Computed values

[HSEsol] delafossite CuAlO₂ in R-3m: theoretical E_g = 3.45 eV
[r2SCAN+D3(BJ)] TeO2 in Pmc21: maximum zone-centre phonon frequency ω_max of the modelled cell = 798.4 cm-1
[HSE06] Sr2MoWO8 in I-4 (remark: doubtful: it includes the strain energy of another functional's geometry): ΔH_mix relative to SrWO₄ (I41/a) and SrMoO₄ (I41/a) = 0.152 meV atom⁻¹
[PBEsol] Cu4ZnAl in C2/m, +1.5% biaxial strain in the (100) plane: unit-cell edge length a = 8.192 angstrom, unit-cell edge length b = 3.530 angstrom, unit cell dimension c = 5.411 angstrom, mass density = 7.791 g/cm³, average nearest-neighbor distance ⟨d_NN⟩ = 2.563 angstrom, shortest bond length from Zn to its first coordination sphere = 2.569 angstrom
[TASK] 2H-MoTe₂, under uniaxial strain of -1.5% in the [1-100] direction, other dimensions fixed: theoretical E_g = 1.07 eV [experimental value: unstrained MoTe2 (2H hexagonal, P63/mmc): band gap 0.83 eV]
[PBEsol] CaAlNbIr₂ in I-4m2: resistivity ρ at 300 K = 48.4 micro-ohm cm
[r2SCAN] Cs₂AsF₅ in I4mm: cell volume per atom = 22.7 Å³/atom
[PET-OMAD-S (machine-learned potential)] Y₂NBi in P4/nmm: arithmetic mean of the Voigt and Reuss shear moduli = 29.23 GPa, Young's modulus (Voigt–Reuss–Hill average) = 77.79 GPa, elastic stiffness c11 = 122.3 GPa, elastic stiffness c12 = 108.8 GPa, elastic stiffness c13 = 23.89 GPa, elastic stiffness c33 = 141.7 GPa